{"compound": "Cs2AgIrCl6", "space_group": "Fm-3m", "method": "optB88-vdW", "remark": "doubtful: it includes the strain energy of another functional's geometry", "formation energy [eV/atom]": -1.39}
{"compound": "Rb2AgNbS4 (100)", "space_group": "Fddd", "system": "d_slab = 5.8 Å", "method": "r2SCAN", "ionization energy [eV]": 4.09}
{"compound": "Al8Si (101)", "space_group": "I4/mmm", "system": "d_slab = 10.8 Å", "method": "HSE06", "remark": "doubtful: it includes the strain energy of another functional's geometry", "surface energy [J/m2]": 1.01}
{"compound": "ZrGeO4", "space_group": "I41/a", "method": "MACE-MPA-0 (machine-learned potential)", "volume [Å³/atom]": 10.9, "experiment": "volume 10.41 Å³/atom (diffraction)"}
{"compound": "KHSeO3 (001)", "space_group": "P-1", "system": "d_slab = 11.7 Å", "method": "MACE-MPA-0 (machine-learned potential)", "surface energy [J/m2]": 0.09}
{"compound": "Ca2ZrSnP2N2", "space_group": "P2/m", "method": "r2SCAN", "volume [Å³/atom]": 18.0}
{"compound": "MgScIr2Ga2", "system": "(11-20) film, around 9 Å in thickness", "method": "TM", "work function [eV]": 4.40}
{"compound": "Ru2Zn11In", "space_group": "C2", "system": "dopants far apart", "method": "OFR2", "density of states within about 0.4 eV of the Fermi level [states/eV per atom]": 0.380}
{"compound": "MgSiO3 post-perovskite", "space_group": "Cmcm", "system": "Ag-on-Mg substitution, site fraction 1/12", "method": "LMBJ", "net spin moment of the cell [μB]": 1, "largest spin moment on one atom [μB]": 0.508}
{"compound": "AuCuInSn3", "space_group": "P3m1", "system": "As-on-Sn substitution (site 4 of 6), site fraction 1/18", "method": "optPBE-vdW", "remark": "doubtful: it includes the strain energy of another functional's geometry", "substitution energy [eV]": 0.08}
{"compound": "PdCl2", "system": "neutral Pd antisite on the Cl site in a sheet, 36 atoms/cell", "method": "HSE06", "remark": "doubtful", "electron affinity [eV]": 5.54}
{"compound": "Ca2CoIn8", "space_group": "P4/mmm", "method": "r2SCAN", "density of states within about 0.4 eV of the Fermi level [states/eV per atom]": 0.437}